ordered Sn0.2Si0.8 (R3m) was studied in PET-OMat-S (machine-learned potential), where its average volume per atom equals 23 Å^3/atom.
Within DFT (LDA), gallium mononitride (remark: without LO-TO splitting) is found to have a highest optical phonon frequency at Γ of 698 cm⁻¹. In experiments on it, the highest zone-centre phonon is 692 cm⁻¹ (300 K, inelastic x-ray scattering).